{"formula": "BHS2", "sg": "P2_1/c, no. 14", "case": "ISPIN = 1", "xc": "r²SCAN+rVV10", "mean atomic volume [A^3/atom]": 17.8}
{"formula": "molybdite (molybdic anhydride)", "xc": "r²SCAN+U", "ρ_calc [g/cc]": 4.61, "energy relative to the most stable decomposition products [meV per atom]": 29, "measured": "density 4.692 g/cm³ (molybdite, orthorhombic, 294 K)"}
{"formula": "manganic fluoride", "sg": "C2/c, no. 15", "xc": "r²SCAN+U", "formation enthalpy [eV per atom]": -2.77, "measured": "formation enthalpy -256 kcal/mol, or -2.78 eV/atom (298 K, mass spectrometry and calorimetry)"}
{"formula": "stannite Cu2HgSiTe4", "sg": "I-42m, no. 121", "xc": "r²SCAN+rVV10", "bulk modulus B [GPa]": 57}
{"formula": "Ba4Cr2S4I5", "sg": "I4/m", "xc": "r²SCAN+rVV10", "maximum atomic magnetic moment μ_max [Bohr magnetons]": 2.52, "saturation magnetization [T]": 0.00, "energetic preference for ferromagnetism over the lowest-lying alternative ordering [meV per magnetic atom]": -63}
{"formula": "zinc-blende indium monoarsenide", "sg": "F-43m, no. 216", "xc": "GGA-PBE", "ρ_calc [g/cc]": 5.32, "energy relative to the most stable decomposition products [meV per atom]": -203, "cohesion energy [eV per atom]": 2.88, "DOS(E_F) [per eV per atom]": 0.004, "measured": "density 5.667 g/cm³ (cubic, 300 K), cohesive energy 3.1 eV per atom (298 K)"}
{"formula": "FrTaCl6", "sg": "C2/c", "xc": "rev-vdW-DF2", "ρ_calc [g/cc]": 4.37, "energy relative to the most stable decomposition products [meV per atom]": -85}
{"formula": "bismuth chromite", "sg": "Pnma, no. 62", "xc": "r²SCAN+U", "maximum atomic magnetic moment μ_max [Bohr magnetons]": 2.41, "saturation magnetization [T]": 0.00, "energetic preference for ferromagnetism over the lowest-lying alternative ordering [meV per magnetic atom]": -29.8, "measured": "BiCrO3 (C2/c): saturation moment per atom 0.01 μB (in a saturating field, approximate weak net moment of antiferromagnet, below 120 K); BiCrO3 (monoclinic distorted perovskite, C2/c): ordered moment 2.55 μB (powder, for Cr, neutron diffraction)"}
{"formula": "Mn2Al3Si (manganese aluminum silicide)", "sg": "C2, no. 5", "xc": "GGA-PBE", "net spin moment [μ_B/atom]": 0.17}
{"formula": "Cs3Co2Fe2O8 (cesium cobalt iron oxide)", "sg": "P1, no. 1", "xc": "r²SCAN+U", "mean atomic volume [A^3/atom]": 19.0}
{"formula": "Cs2PtI5", "sg": "P4/mmm", "xc": "HSE06 hybrid DFT", "theoretical direct gap E_g^dir [eV]": 1.10}
{"formula": "Y-Pt-Zn compound Y2Pt3Zn", "sg": "Pmc2_1, no. 26", "xc": "r2SCAN meta-GGA", "ρ_calc [g/cc]": 11.78, "energy relative to the most stable decomposition products [meV per atom]": 46, "cohesion energy [eV per atom]": 5.57, "DOS(E_F) [per eV per atom]": 0.50}
{"formula": "Heusler Co2FeGa", "xc": "r2SCAN meta-GGA", "net spin moment [μ_B/atom]": 1.29, "measured": "saturation moment per atom 1.29 μB (at 4.2 or 5 K)"}
{"formula": "P4O7", "sg": "P21/c", "xc": "r²SCAN+rVV10", "ρ_calc [g/cc]": 2.58, "energy relative to the most stable decomposition products [meV per atom]": 113, "cohesion energy [eV per atom]": 4.90}
{"formula": "Sc2FeRh5B2", "sg": "P4/mbm", "xc": "r2SCAN meta-GGA", "current spin polarization P (majority minus minority) [%]": 44}
{"formula": "Ti3Fe9Si4 (titanium iron silicide)", "sg": "I4/mmm, no. 139", "xc": "r2SCAN meta-GGA", "net spin moment [μ_B/atom]": 0.25}